Within DFT (PBE), Nb1 O6 Ru1 Sr2 in P4/mmm (+1% uniaxial deformation along [110]) (remark: doubtful) is found to have a spin polarisation of the electronic states near the Fermi level of -45.53 %.
Within DFT (PBE), fluorite CdF₂ is found to have a compression modulus of 94 GPa. As measured, it has a bulk modulus of 106 GPa.
Al1 Ga1 Mg1 O4 in Imma ((001)-plane biaxial strain: -1%) was studied in DFT (PBE), where its strain-induced change in total energy equals 1.536 meV atom⁻¹ and its avg. in-plane stress (+ = tension) equals -2.255 GPa.
Within DFT (PBE), hcp Co in P6₃/mmc is found to have a density of electronic states g(E) within roughly 0.2 eV on either side of the Fermi level of 0.888 states/eV per atom, a mean Fermi speed of 3.621 10⁵ m/s, a spin polarisation of the electronic states near the Fermi level of -66.26 % and a maximum atom-resolved spin moment of 1.683 μB. As measured, Co (P63/mmc) has an ordered moment of 1.71 μB (powder, for Co).